DFT results

Calculations on CaCu5-type Co5La [P6/mmm] (-1.5% axial strain along [1-100] at fixed cross-section) with DFT-PBEsol yield a density of states within about 0.2 eV of the Fermi energy of 1.553 states/eV per atom, a spin polarization ratio near the Fermi energy of -78.69 %, a largest atomic spin magnetic moment of 1.433 μB, an energy relative to the unstrained structure of 1.826 meV/atom and a σ (uniaxial, tension positive) of -2.884 GPa. As measured, unstrained Co5La (P6/mmm) has an ordered moment of 1.6 μB (for Co, 293 K, time-of-flight neutron powder diffraction).